First-principles data

DFT (LDA) predicts that ordered Cd0.5Zn0.5Te (space group P3m1) has a shear modulus (Hill average) of 19.07 GPa, a Young's modulus (Hill average) of 50.62 GPa, an elastic constant C11 of 73.88 GPa, an elastic constant C12 of 37.21 GPa and an elastic constant C13 of 31.08 GPa.

DFT-PBE predicts that LaSbTe (space group P4/nmm) (+1.6% biaxial strain in the (110) plane) has a lattice constant a of 4.447 Å, a lattice constant c of 9.796 Å, a density of 6.659 g/cm³, a mean distance to the nearest neighbour of 3.201 Å, a shortest distance from Te to its first shell of neighbours of 3.247 Å and a longest distance from Te to its first shell of neighbours of 3.440 Å. In the lab, unstrained LaSbTe (P4/nmm) shows a = 4.399, c = 9.566 Å (single crystal, 273 K, single-crystal X-ray diffraction).

r²SCAN+rVV10 gives AlB5Sb6 (space group Amm2) a theoretical band gap of 0.00 eV.

PET-OMAD-S+D3(BJ) (machine-learned potential) predicts that ordered Ta0.25Nb0.75P (space group Cc) (ordered Cc structure with 38% unlike-atom pairs) has a volume of 15.0 Å³/atom.